Computed values

trigonal In$_{2}$SeS (P$\bar{3}$m1, trigonal), 2D slab, 4 layers thick / HSE06@PBE / computed bandgap 1.5 eV
tetragonal KBiS$_{2}$ (P4/mmm, tetragonal) / HSE03 (remark: doubtful: the step to a band edge, which was taken from another method's bands, may not hold here) / computed bandgap 0.5 eV; vs experiment: KBiS2 (R-3m): optical gap 1.55 eV (at room temperature, by diffuse reflectance, on a powder)
monoclinic HfSnSe$_{4}$ (C2/m, monoclinic), 2D slab, 1L / HSE06@PBE / computed bandgap 1.3 eV
AlTaO4 (C2/m) / PBE0@PBE / computed bandgap 6.7 eV